Simulation summary

Formula  Space group  Case  measured  Method  Remark  Result
tetragonal HfZr₂Ru₃  P4/mmm, #123  -3% uniaxial deformation along [001]  -  DFT (LDA)  -  D(E) averaged from about 0.2 eV below to about 0.2 eV above E_F 0.324 states/eV per atom
tetragonal SrAg₂Ge₂  I4/mmm, #139  -  -  r2SCAN+SOC  -  D(E) averaged from about 0.2 eV below to about 0.2 eV above E_F 0.293 states/eV per atom
TaZrC  P31m  on the lattice of TaNbC  -  GAM  -  D(E) averaged from about 0.2 eV below to about 0.2 eV above E_F 0.597 states/eV per atom
tetragonal La₂Fe₂O₃S₂  I4/mmm, #139  -  ordered moment = 3.3 μB (anti-Sr2MnO2Mn2Sb2 type, tetragonal, for Fe, 1.8 K, neutron powder diffraction)  optB88-vdW  -  D(E) averaged from about 0.2 eV below to about 0.2 eV above E_F 0.499 states/eV per atom; DOS spin polarization near E_F -18.94 %; largest on-site spin moment 3.225 μB
HgGa4P4Te  R3m  -  -  DFT-PBEsol  -  D(E) averaged from about 0.2 eV below to about 0.2 eV above E_F 0.080 states/eV per atom
tetragonal dimanganese phosphide  P4/nmm, #129  -  Mn2P (hexagonal, P-62m): ordered moment = 1.68 μB (for Mn, 4.2 K, Mn II site)  optB88-vdW+SOC  not the ground state  D(E) averaged from about 0.2 eV below to about 0.2 eV above E_F 0.851 states/eV per atom; largest on-site spin moment 2.757 μB; maximum absolute local orbital moment 0.027 μB
trigonal Co₅Pd  P3̄m1, #164  -  -  MVS  -  D(E) averaged from about 0.2 eV below to about 0.2 eV above E_F 0.979 states/eV per atom; DOS spin polarization near E_F -73.70 %; largest on-site spin moment 1.978 μB
trigonal Pb₂TiS₃Se₃  P3m1, #156  using the Sn₂TiS₃Se₃ cell parameters  -  HSE06+D3(BJ)  -  D(E) averaged from about 0.2 eV below to about 0.2 eV above E_F 0.060 states/eV per atom
monoclinic HfVSe₄  P2/m, #10  -  -  r2SCAN+D3(BJ)+SOC  -  D(E) averaged from about 0.2 eV below to about 0.2 eV above E_F 0.335 states/eV per atom; largest on-site spin moment 1.482 μB; maximum absolute local orbital moment 0.017 μB
cubic Ti₃W₅  Im3̄m, #229  -  -  DFT-r2SCAN  -  D(E) averaged from about 0.2 eV below to about 0.2 eV above E_F 1.255 states/eV per atom
tetragonal Mg₂LaZn₂  I4/mmm, #139  under biaxial strain of -3% in the (110) plane  -  vdW-DF2  -  D(E) averaged from about 0.2 eV below to about 0.2 eV above E_F 0.911 states/eV per atom; direction-averaged in-plane stress σ_ip (positive for tension) -2.850 GPa
Pd3In  Pm-3m  +1.5% biaxial strain in the (111) plane  -  DFT (LDA)  -  D(E) averaged from about 0.2 eV below to about 0.2 eV above E_F 0.816 states/eV per atom; ⟨v_F⟩ 3.556 10⁵ m/s; strain energy 6.193 meV per atom; direction-averaged in-plane stress σ_ip (positive for tension) 4.167 GPa
tetragonal Fe₂CoMn₂Ni  P4mm, #99  -  -  PBEsol+SOC  -  D(E) averaged from about 0.2 eV below to about 0.2 eV above E_F 1.693 states/eV per atom; largest on-site spin moment 3.107 μB; maximum absolute local orbital moment 0.123 μB
tetragonal Ti₂Co  I4/mmm, #139  -  -  r2SCAN+rVV10  -  D(E) averaged from about 0.2 eV below to about 0.2 eV above E_F 0.765 states/eV per atom; ⟨v_F⟩ 3.388 10⁵ m/s; DOS spin polarization near E_F 2.43 %; largest on-site spin moment 1.220 μB
rhombohedral HgInSbSe  R3m, #160  using the HgInAsSe cell parameters  -  DFT-PBEsol  -  D(E) averaged from about 0.2 eV below to about 0.2 eV above E_F 0.045 states/eV per atom
BaAg2P2  I4/mmm  on the lattice of BaCu2P2  -  AM05  -  D(E) averaged from about 0.2 eV below to about 0.2 eV above E_F 0.463 states/eV per atom
TaGe2  P6222  +2.25% shear strain between [0001] and [1-100]  -  EV93  -  D(E) averaged from about 0.2 eV below to about 0.2 eV above E_F 0.369 states/eV per atom
orthorhombic ZnGa₃Al₄  Imm2, #44  -  -  DFT-HSE06  -  D(E) averaged from about 0.2 eV below to about 0.2 eV above E_F 0.325 states/eV per atom
orthorhombic Ca₂ScC₃  Immm, #71  -  -  DFT-r2SCAN  -  D(E) averaged from about 0.2 eV below to about 0.2 eV above E_F 0.316 states/eV per atom; free-carrier plasma energy averaged over all directions 3.134 eV; orientation-averaged ρλ product 23.88 10⁻¹⁶ Ω m²
orthorhombic TaVSi  Imma, #74  -  -  DFT-PBEsol  -  D(E) averaged from about 0.2 eV below to about 0.2 eV above E_F 0.690 states/eV per atom; G_Hill 109.0 GPa; E_Hill 280.9 GPa; free-carrier plasma energy averaged over all directions 3.291 eV; orientation-averaged ρλ product 14.63 10⁻¹⁶ Ω m²; Poisson's ratio (Hill) 0.288
HfZr2NbN4  Pmmm  -  -  DFT-r2SCAN  -  D(E) averaged from about 0.2 eV below to about 0.2 eV above E_F 0.315 states/eV per atom
Heusler ScCu₂In  Fm3̄m, #225  under biaxial strain of -1% in the (001) plane  -  DFT-PBEsol  -  D(E) averaged from about 0.2 eV below to about 0.2 eV above E_F 0.366 states/eV per atom; ⟨v_F⟩ 5.914 10⁵ m/s; strain energy 1.361 meV per atom; direction-averaged in-plane stress σ_ip (positive for tension) -1.311 GPa
NiGaP  F-43m  -  -  DFT-HSE06  -  D(E) averaged from about 0.2 eV below to about 0.2 eV above E_F 0.210 states/eV per atom; ⟨v_F⟩ 7.825 10⁵ m/s
cubic RuRhAl₂  Fm3̄m, #225  using the RuNiAl₂ cell parameters  -  DFT-HSE06  -  D(E) averaged from about 0.2 eV below to about 0.2 eV above E_F 0.188 states/eV per atom; ⟨v_F⟩ 11.80 10⁵ m/s